## Hf4Se3S5 (No. 8), two-dimensional crystal, thickness of 2 layers
DFT-LDA results
ionisation energy: 6.07 eV

## copper niobium oxide (CuNbO3) (No. 167), (11-20) slab, slab thickness = 10.3 Å
rev-vdW-DF2 results
ionisation energy: 5.84 eV

## cadmium zinc sulfide (CdZnS2) (No. 160), (11-20) slab, slab thickness = 11.8 Å
HSE06@PBE results
ionisation energy: 6.70 eV

## gallium selenide (GaSe) (No. 187), two-dimensional crystal, thickness 1 layer
PBEsol+D3(BJ) results
ionisation energy: 5.88 eV
lab value: GaSe (P-6m2): ionisation energy 5.4 eV (ultraviolet photoemission in ultrahigh vacuum)

## 2H-tin disulfide, two-dimensional crystal, thickness of 5 layers
PBE+D3(BJ) results
ionisation energy: 6.60 eV
lab value: SnS2 (P-3m1): ionisation energy 6.44 eV (single crystal, 300 K, slight surface contamination, possible band bending, XPS)

## mercury zinc sulfide (HgZnS2) (No. 156), (11-20) slab, slab thickness = 5.9 Å
HSEsol results
ionisation energy: 6.65 eV

## Ga2In2Te3Se, two-dimensional crystal
r²SCAN results
remark: doubtful
ionisation energy: 5.55 eV

## indium gallium antimonide (InGa4Sb5) (No. 160), (11-20) slab, slab thickness = 8.8 Å
RPBE results
ionisation energy: 4.35 eV

## Al2TeSe (No. 160), two-dimensional crystal, thickness 1 layer
PBEsol+D3(BJ) results
remark: doubtful
ionisation energy: 5.36 eV

## SnPbSTe (R3m), (11-20) surface, 6.6 Å film
DFT-LDA results
ionisation energy: 4.53 eV

## magnesium phosphide (Mg3P2) (No. 164), (11-20) slab, slab thickness = 10.3 Å
GGA-PBEsol results
ionisation energy: 4.40 eV

## GeSiCSn (11-20) surface (No. 160), slab thickness = 3.7 Å
GGA-PBEsol results
ionisation energy: 4.95 eV

## MoWS2Se2 (No. 8), two-dimensional crystal, thickness 1 layer
PBE+D3(BJ) results
ionisation energy: 5.45 eV

## tungsten molybdenum oxide (WMoO4) (No. 8), two-dimensional crystal, thickness 1 layer
GGA-PBE results
ionisation energy: 6.65 eV

## silica (SiO2), (0001)-oriented film, ~7 Å thick, outermost O replaced by S
GGA-PBE results
ionisation energy: 7.13 eV

## Sb2SSeTe (R3m), sheet, 2 layers
PBE+D3(BJ) results
remark: doubtful
ionisation energy: 4.98 eV